Simulation summary

Rb4Ni3ZnF12 (space group Im-3m) by r2SCAN meta-GGA → net magnetic moment μ 0.10 μB/atom
Ga3Al3N5P (space group P3m1) by DFT (PBEsol) → density of states within about 0.4 eV of the Fermi energy 0.067 states/eV per atom
InSbTe3, nanosheet, biaxially strained in plane by -1% by DFT (PBEsol) (remark: doubtful) → ionization potential 4.74 eV
TiNbN2 (space group P-6m2) by DFT (PBE) → density of states within about 0.2 eV of the Fermi energy 0.612 states/eV per atom, mean Fermi velocity ⟨vF⟩ 2.411 10⁵ m/s
NbC (space group P63mc) by PET-OMat-S (machine-learned potential) → average volume per atom 13.2 Å³/atom [experiment: NbC (Fm-3m): volume = 11.16 Å³/atom (diffraction)]
In4N3Cl3 (space group Cm), +0.5% equibiaxial strain in (001) by PET-MAD-S 1.6+D3(BJ) (machine-learned potential) → strain-induced change in total energy 0.296 meV atom⁻¹, half-trace of the in-plane stress tensor (compression negative) 0.469 GPa
Mg2AlTaO6 (space group Fm-3m) by DFT (PBE) (remark: doubtful) → directional harmonic mean hole mass ⟨1/mh*⟩⁻¹ 1.410 m₀
LiAlCr4S8 (space group F-43m) by MACE-MPA-0 (machine-learned potential) → speed of sound (longitudinal, polycrystalline) 6.239 km s⁻¹, vt (polycrystal) 3.193 km s⁻¹, θD from elastic constants 405.5 K
ordered Mg0.5Zn0.5Se (space group Pmn21) by WC (remark: without LO-TO splitting) → highest optical phonon frequency at Γ 301 cm⁻¹
Fe6GaSn (space group P4/mmm) by DFT (PBE) → net magnetic moment μ 1.67 μB/atom
Mg3Zn3Al4N8 (space group C2) by PBE+D3(BJ) → calculated minimum direct band gap 2.187 eV
hafnium nitride (HfN) (space group P63/mmc) by DFT (PBEsol) → average volume per atom 11.4 Å³/atom [experiment: HfN (Fm-3m): volume = 11.53 Å³/atom (diffraction)]
fcc iron (space group Fm-3m) by PET-OMat-S (machine-learned potential) (remark: not the ground state) → speed of sound (longitudinal, polycrystalline) 5.147 km s⁻¹, vt (polycrystal) 3.326 km s⁻¹, θD from elastic constants 498.9 K [experiment: Fe (Im-3m): longitudinal speed of sound = 5.97 km/s (polycrystal, Armco iron, commercial purity), transverse speed of sound = 3240 m/s, or 3.24 km/s (298 K, Armco iron); Fe (phase not stated): Debye temperature = 453 K (32 to 95 K, calorimetric, heat capacity Debye fit)]
Lu12MnFe2Pb2 (space group I4/mmm) by DFT (PBE) → unit-cell edge length a 9.595 Å, unit-cell parameter c 9.274 Å
scandium phosphate (ScPO4) (space group I-4) by HSE06 hybrid DFT → calculated minimum direct band gap 6.694 eV
B6N5As (space group R32) by rev-vdW-DF2 → calculated minimum direct band gap 1.598 eV